Computed values

| Crystal | Space group | Case | Functional | Remark | Result | experimental value |
|---|---|---|---|---|---|---|
| InAl2As3 | Imm2 | at 1 GPa | PBEsol0 | - | theoretical minimum direct energy gap 2.548 eV | - |
| trigonal SrCd2N2 | P-3m1 | - | HSE06 hybrid DFT | - | theoretical minimum direct energy gap 0.484 eV | - |
| In2AlNP2 | I-4m2 | on the lattice of In2AlNAs2 | HISS | - | theoretical minimum direct energy gap 1.029 eV | - |
| monoclinic Cu2GeSe3 (copper germanium selenide) | Cc | - | r2SCAN meta-GGA | doubtful: the gap is so narrow that the bands may be crossed or inverted | theoretical minimum direct energy gap 0.122 eV | band gap = 0.81 eV (300 K, optical absorption edge) |
| tetragonal Na2GeN2 | I4/mmm | ε_biax = -0.75% in the (100) plane | HSE06 hybrid DFT | - | theoretical minimum direct energy gap 1.649 eV; elastic strain energy 0.732 meV atom⁻¹; ⟨σ∥⟩ (tension positive) -0.959 GPa | - |
| orthorhombic S (sulfur) | Cmcm | - | HSE06+D3 | - | theoretical minimum direct energy gap 2.057 eV | - |
| tetragonal Na2KPS4 | I-42m | - | DFT (PBEsol) | - | theoretical minimum direct energy gap 2.468 eV | - |
| rhombohedral BeZn2S3 | R3m | - | HSE06 hybrid DFT | - | theoretical minimum direct energy gap 4.098 eV | - |